* SnSi4C5 (R3m), +6.75% shear strain between [1-100] and [0001]: PBE calculated energy gap 0.9 eV
* TiNbCl6 (Fm-3m), at 1 GPa: PBE density of states within about 0.2 eV of the Fermi energy 0.652 states/eV per atom
* MnFe2Ni9 (P4/mmm), +2.25% biaxial strain in the (001) plane: MEAM (force field) cell volume per atom 11 Å³/atom
* Cd3Zn3S5Te (P3m1): PET-OMat-S (machine-learned potential) (remark: without LO-TO splitting) ω_max(Γ) 316 cm^-1
* Ge2SiN4 (I-42d), +1% biaxial strain in the (001) plane: HSE06@PBE calculated Eg^dir 4.037 eV
* europium hexaboride (Pm-3m): r²SCAN (remark: without LO-TO splitting) ω_max(Γ) 1255 cm^-1; vs experiment: highest zone-centre phonon 1264 cm⁻¹ (single crystal, 300 K, Raman scattering)
* Au3PdCu4Sn4 (Amm2): revPBE density of states within about 0.4 eV of the Fermi energy 0.300 states/eV per atom
* Sr2CuNi2O5 (Cmmm): PBE+U magnetic moment per atom 0.0 μB per atom